Q: What does r2SCAN+D3(BJ)-ATM give for Sr3Sc2O5Te (P4/mmm) (remark: doubtful)?
A: The hole mass (harmonic mean over directions) is 0.660 m_e.

Task: estimate the DFT-PBEsol result for GaAl$_{2}$B$_{2}$Sb$_{5}$ (R3m) (remark: without LO-TO splitting).
Answer: top optical phonon 564 cm⁻¹

Q: What does r2SCAN+rVV10 give for Re2S3Se (Pm)?
A: The energy of formation is -0.4 eV per atom.

Q: What does SevenNet-l3i5+D3(BJ) (machine-learned potential) give for Na2AgBr3 (Immm)?
A: The volume is 25 Å³ per atom.

Task: estimate the DFT-PBEsol result for Be$_{3}$ZnSeTe$_{3}$ (Pm) (-1% isotropic strain within the (100) plane).
Answer: volume 22 Å³ per atom

Task: estimate the r2SCAN+SOC result for Sr$_{2}$Fe$_{2}$OS$_{2}$Cl$_{2}$ (I4/mmm) (under uniaxial strain of -2% in the [001] direction).
Answer: density of states within about 0.2 eV of the Fermi level 0.354 states/eV per atom, largest spin moment on one atom 3.571 μB and largest orbital moment on one atom, in size 0.039 μB

Task: estimate the sX-LDA result for VClBr$_{3}$ (Pmn2$_{1}$) (P = 3 GPa).
Answer: largest spin moment on one atom 1.368 μB

Q: What does DFT-PBEsol give for NbTi$_{2}$C$_{2}$N (P3m1) (constrained to the HfTi$_{2}$C$_{2}$N lattice)?
A: The resistivity from phonons at 300 K (in the basal plane) is 29.79 μΩ cm, the resistivity from phonons at 300 K (along c) is 38.40 μΩ cm, the electron-phonon coupling constant λ is 0.727 and the electrons' mean free path at 300 K is 3.496 nm.

Task: estimate the rev-vdW-DF2 result for Ta$_{7}$Mo (Cmmm) (-2.4% isotropic strain within the (010) plane).
Answer: density of states within about 0.2 eV of the Fermi level 1.189 states/eV per atom

Q: What does r2SCAN+rVV10 give for GeO (Imm2) (P = 2 GPa) (remark: without LO-TO splitting)?
A: The top optical phonon is 616 cm⁻¹.

Q: What does DFT-r2SCAN give for Ca$_{2}$CdSeO$_{6}$ (R$\bar{3}$)?
A: The density is 5.074 g/cm³, the mean distance to the nearest neighbour is 1.955 Å, the lattice constant a is 5.638 Å, the lattice constant c is 13.11 Å and the mean distance from the Se site to its 6 nearest neighbours is 1.807 Å.

Task: estimate the rev-vdW-DF2 result for ordered Hf$_{0.5}$Zr$_{0.5}$S$_{2}$ (P$\bar{3}$m1).
Answer: volume 22 Å³ per atom

Q: What does PET-MAD-S 1.6 (machine-learned potential) give for Cs3RbS2 (P-4m2)?
A: The energy of formation is -1.2 eV per atom.

Task: estimate the PET-MAD-S 1.6 (machine-learned potential) result for HfSnSe2Te2 (C2/m) (remark: doubtful: it relaxed to a cell whose proportions differ from the given one's by over 8%; without LO-TO splitting).
Answer: top optical phonon 203 cm⁻¹

Task: estimate the HISS result for TiWCoCu (Pmmm) (under uniaxial strain of +1% in the [001] direction).
Answer: density of states within about 0.2 eV of the Fermi level 0.567 states/eV per atom, mean Fermi velocity 4.709 10⁵ m/s, energy relative to the unstrained cell 0.273 meV/atom and uniaxial stress, positive in tension 1.264 GPa

Task: estimate the rMS-RPBEl result for antiperovskite Sc$_{3}$InN (Pm$\bar{3}$m).
Answer: volume 18 Å³ per atom
Experiment gives it a volume of 17.60 Å³/atom (diffraction).

Task: estimate the SevenNet-l3i5 (machine-learned potential) result for AgAl3As2Se2 (P-4m2).
Answer: lowest optical phonon at the zone centre (negative if imaginary) 28.25 cm⁻¹

Q: What does MACE-MPA-0 (machine-learned potential) give for Ta$_{4}$GeP$_{3}$ (C2)?
A: The bulk modulus is 184 GPa.

Task: estimate the mTASK result for monoclinic Y2H2SOSe2 (Pm).
Answer: mean electron mass 1.30 electron masses

Task: estimate the DFT-r2SCAN result for V$_{4}$NiZn (P4/mmm).
Answer: lowest optical phonon at the zone centre (negative if imaginary) 83.33 cm⁻¹

Task: estimate the TPSS result for Ca$_{2}$HgPb (Fm$\bar{3}$m).
Answer: calculated band gap 0.0 eV

Q: What does GFN1-xTB (tight binding) give for GeSi$_{6}$C (R3m)?
A: The volume is 20 Å³ per atom.

Q: What does GAM give for Ir2SnPb3 (Pn-3m) (+4.5% shear strain between [001] and [110])?
A: The shear stress is 0.888 GPa.

Task: estimate the DFT-PBEsol result for TiTa$_{3}$ (P4/mmm).
Answer: resistivity at 300 K 32 μΩ cm

Task: estimate the SCAN result for Li$_{2}$MnSnSe$_{4}$ (I$\bar{4}$) (+1.5% isotropic strain within the (001) plane).
Answer: largest spin moment on one atom 4.395 μB

Q: What does TM give for Hf$_{3}$SiO$_{8}$ (Immm)?
A: The volume is 11 Å³ per atom.

Task: estimate the DFT-r2SCAN result for ScInAl$_{2}$N$_{4}$ (C2/m) (+2% isotropic strain within the (001) plane).
Answer: volume 10 Å³ per atom

Task: estimate the DFT-PBEsol result for NdOF (P4/nmm).
Answer: volume 13 Å³ per atom
Experiment gives NdOF (R-3m) a volume of 14.74 Å³/atom (diffraction).

Q: What does WC give for TaAl (P2$_{1}$3)?
A: The density of states within about 0.2 eV of the Fermi level is 0.824 states/eV per atom.

Q: What does DFT-PBEsol give for Ga5PAs4 (R3m) (remark: without LO-TO splitting)?
A: The top optical phonon is 358 cm⁻¹.

Task: estimate the DFT-r2SCAN result for SrCa$_{2}$S$_{3}$ (P$\bar{3}$m1).
Answer: bulk modulus 58 GPa

Q: What does rVV10 give for ordered InSe$_{0.25}$S$_{0.75}$ (Pm) (remark: doubtful: the gap is so narrow that the bands may be inverted)?
A: The hole mass (harmonic mean over directions) is 0.101 m_e.